Computed values

LaLuAg2 [Fm-3m] | r2SCAN | volume: 25.1 Å³/atom
Pb7PdI16 [P-1], no spin | rev-vdW-DF2 | volume: 41.5 Å³/atom
AgO₈Ta₃ [C2/c] | r2SCAN | volume: 12.5 Å³/atom
F₇InPb [P2₁] | r2SCAN+rVV10 | volume: 13.5 Å³/atom
D022-scandium trialuminide, non-spin-polarized | r2SCAN | volume: 17.6 Å³/atom
Li2ZnSnS4 [Pc] | r2SCAN | volume: 21.4 Å³/atom
BiCl₃ (bismuth(III) chloride) [P3̄] | HSE06+D3 | volume: 26.2 Å³/atom; vs expt.: BiCl3 (Pna21): volume 27.58 Å³/atom (diffraction)
F₄SrZn [I4₁/a] | r2SCAN+rVV10 | volume: 14.1 Å³/atom; vs expt.: volume 14.42 Å³/atom (diffraction)